DFT results

1. triclinic zinc copper molybdenum oxide ZnCuMo2O8 [#2]: PBEsol photon energy at which the absorption coefficient reaches 10 μm⁻¹ 2.304 eV, R(589 nm) 26.30 %, refractive index at a wavelength of 589 nm 3.051, extinction coefficient at 589 nm 0.383, refractive index at a wavelength of 193 nm 2.039, extinction coefficient at 193 nm 1.258
2. tetragonal Hf4CN(110) slab [#109], 8.0 Å film: vdW-DF2 work function Φ 3.79 eV
3. stannite-type HgCu2SiTe4, Re on the Hg site (Re_{Hg}), 1 in 5: PBEsol0 (remark: doubtful: the cell isn't fully relaxed) computed widest band gap in the vicinity of the Fermi level 0.773 eV, computed energy gap between occupied and unoccupied states 0.773 eV, net magnetic moment of the simulation cell (spin only) 1 μB, largest on-site spin moment 0.414 μB
4. monoclinic Ga5InSe2S4 [#8], 2D form, 1 layer: rVV10 (remark: doubtful) electron affinity χ 4.63 eV
5. monoclinic indium selenide In5Se6 [#12], Cd on the In site (Cd_{In}) (site 2 of 3), 1 in 15: r2SCAN+D3(BJ)-ATM substitution energy -0.17 eV
6. BaAl2O4 [C2]: LDA average volume per atom 14.3 Å^3/atom; vs experiment: BaAl2O4 (P6322): volume = 14.82 Å³/atom (diffraction)
7. tetragonal scandium palladium antimonide ScPd6Sb [#123]: r2SCAN a 5.633 Å, lattice parameter c 4.024 Å, calculated density 10.47 g/cm³, mean distance to the closest neighbouring atom 2.799 Å, average nearest-neighbor distance around Sb (CN = 12) 2.838 Å
8. AlNb2C MAX phase [#194], Ca on the Nb site (Ca_{Nb}), 1 in 16: r2SCAN electronic density of states near the Fermi level (within about 0.4 eV) 0.341 states/eV per atom
9. tetragonal ordered In0.2Ga0.8Sb(100) slab [#82], 14.7 Å film: HSE06 electron affinity χ 3.88 eV
10. tetragonal rubidium sodium mercury fluoride Rb2NaHgF6(100) slab [#87], 12.3 Å film: r2SCAN+SOC computed band gap 0.00 eV
11. trigonal rubidium plutonium chloride Rb2PuCl6(10-10) slab [#164], 12.5 Å film: PBEsol+SOC electron affinity χ 4.75 eV
12. rhombohedral strontium lead vanadium oxide SrPb2V2O8 [#166]: LAK (remark: doubtful: it includes the strain energy of another functional's geometry) formation energy -2.53 eV per atom